DFT results

Calculations on Co(10-11) (P6<sub>3</sub>/mmc) deposited on V<sub>5</sub>Si<sub>3</sub>(100) (I4/mcm) with r2SCAN+rVV10 yield an interfacial work of separation of 4.76 J/m², a shortest interfacial contact distance of 2.24 Å and a Φ(Co) − Φ(V<sub>5</sub>Si<sub>3</sub>) of 1.12 eV. With r²SCAN, we obtain for Ni<sub>4</sub>SnAs<sub>3</sub> (P-6m2) a density of 8.12 g/cm3, a formation energy with respect to competing phases of 31 meV/atom, a cohesive energy per atom of 4.07 eV/atom and a D(E<sub>F</sub>) of 0.44 per eV per atom. Calculations on Cu(100) (Fm-3m) deposited on AgAlO<sub>2</sub>(10-10) (P6<sub>3</sub>/mmc) with r2SCAN+rVV10 yield a shortest interfacial contact distance of 1.91 Å and an interface dipole of -0.241 eV. With r2SCAN+rVV10 with HSE06 band edges, we obtain for AgScO<sub>2</sub>(01-12) (R-3m) on a SnO<sub>2</sub>(100) (P4<sub>2</sub>/mnm) substrate, coincidence cell 2 a valence-band offset (AgScO<sub>2</sub> minus SnO<sub>2</sub>) of 1.66 eV and a conduction-band offset (AgScO<sub>2</sub> minus SnO<sub>2</sub>) of 2.33 eV. With r2SCAN+rVV10, we obtain for Ni(100) (Fm-3m) deposited on InTaO<sub>4</sub>(11-1) (P2/c) (remark: this method failed a lab check: work of separation) an interfacial work of separation of 1.88 J/m². Calculations on MgO(100) (Fm-3m) on a PrN(100) (Fm-3m) substrate with r2SCAN+rVV10 with HSE06 band edges (remark: 4f levels left out) yield a valence-band offset (MgO minus PrN) of -2.90 eV and a conduction-band offset (MgO minus PrN) of 3.38 eV. Calculations on silver gallium telluride (AgGaTe<sub>2</sub>) (I-42d) with r2SCANh yield a mean atomic volume of 30.6 Å3/atom. When it is measured, the volume is 29.51 Å³/atom (diffraction). Calculations on YSi<sub>2</sub>(001) (I4<sub>1</sub>/amd) deposited on ScSe(100) (Fm-3m) with r2SCAN+rVV10 yield an interfacial work of separation of 1.48 J/m², a shortest interfacial contact distance of 2.76 Å and a Φ(YSi<sub>2</sub>) − Φ(ScSe) of 1.49 eV. Calculations on Pmmn CuTe(001) on R-3c Al2O3(0001) with r2SCAN+rVV10 with HSE06 band edges (remark: this method failed a lab check: a barrier's change between two metals on one substrate) yield a barrier height Φ<sub>Bn</sub> of 6.26 eV and a barrier height Φ<sub>Bp</sub> of 1.94 eV. Calculations on the Ag(111)/single-layer WS<sub>2</sub> junction with r2SCAN+rVV10 with HSE06 band edges (remark: this method failed a lab check: a barrier's change between two contacts, against spectra) yield a barrier height Φ<sub>Bn</sub> of 0.414 eV and a barrier height Φ<sub>Bp</sub> of 1.65 eV. With r²SCAN, we obtain for FeCo<sub>3</sub>Al<sub>2</sub> (P-3m1) a mean atomic volume of 11.3 Å3/atom. With r²SCAN, we obtain for C54 TiGe2 (Fddd) a density of 6.76 g/cm3, a formation energy with respect to competing phases of 48 meV/atom, a cohesive energy per atom of 4.54 eV/atom and a D(E<sub>F</sub>) of 0.33 per eV per atom. When it is measured, the density is 6.69 g/cm³ (TiSi2 type, X-ray).